DFT results

[DFT-PBEsol] Ba2AuP [Fm-3m], -0.75% biaxial strain in the (111) plane: average volume per atom = 28.7 Å^3/atom
[MS1] BeCd2O3 [Imm2], -1.6% (001) biaxial strain: average volume per atom = 12.5 Å^3/atom
[DFT-r2SCAN] Re3Si4 [I4/mmm]: average volume per atom = 13.0 Å^3/atom
[DFT-r2SCAN] ZrPtZnIn [F-43m]: average volume per atom = 17.9 Å^3/atom
[DFT-PBEsol] RbGaGeBr6 [P312]: average volume per atom = 34.8 Å^3/atom
[DFT-HSE06] TiCoZn [Cmcm]: average volume per atom = 13.2 Å^3/atom
[DFT (LDA)] Hg2Ag3 [C2/m]: average volume per atom = 16.9 Å^3/atom
[DFT-HSE06] FeCd2Ag [P4/mmm], +3% biaxial strain in the (001) plane (remark: doubtful): average volume per atom = 18.6 Å^3/atom
[DFT-PBEsol] SnGeSiN4 [Imma]: average volume per atom = 10.4 Å^3/atom
[r2SCAN+SOC] Hf3Zr2TiSn2 [Fmmm]: average volume per atom = 21.2 Å^3/atom
[DFT-PBEsol] BaPtAl6 [P4/mmm]: average volume per atom = 20.3 Å^3/atom
[PET-OMat-S (machine-learned potential)] magnesium sesquicarbide [Pnnm], -3.6% (001) biaxial strain: average volume per atom = 12.4 Å^3/atom
[GFN1-xTB (tight binding)] fluorite-type nickel disilicide, ε_[110] = +3%, uniaxial: average volume per atom = 15.0 Å^3/atom [observed: unstrained NiSi2 (Fm-3m): volume = 13.17 Å³/atom (diffraction)]
[DFT-PBEsol] BaMgTiSe4 [P4/nbm]: average volume per atom = 30.1 Å^3/atom
[PET-MAD-S 1.6+D3(BJ) (machine-learned potential)] ZnSbInS4 [Imma]: average volume per atom = 22.2 Å^3/atom
[DFT-PBEsol] ordered Cs0.75Rb0.25Br [Cmmm]: average volume per atom = 45.0 Å^3/atom
[r2SCAN+rVV10] V2TiS5Te [P3m1]: average volume per atom = 19.5 Å^3/atom
[r2SCAN+rVV10+SOC] α-molybdenum monoboride: average volume per atom = 10.2 Å^3/atom [observed: volume = 10.23 Å³/atom (diffraction)]
[r2SCAN-L] LiAgP2 [C2/m]: average volume per atom = 19.0 Å^3/atom
[DFT-HSE06] In2Al2P3As [P-4m2], +1.5% uniaxial strain along [110]: average volume per atom = 23.7 Å^3/atom
[rVV10] GeSn2S3Se3 [R3]: average volume per atom = 24.2 Å^3/atom
[PET-OMAD-S (machine-learned potential)] indium(I) sulfide [P-3m1]: average volume per atom = 24.5 Å^3/atom
[PBEsol+D3(BJ)] MgZnPb2As4 [I-4]: average volume per atom = 27.3 Å^3/atom
[rVV10] InGa2AlSb4 [R3m]: average volume per atom = 32.2 Å^3/atom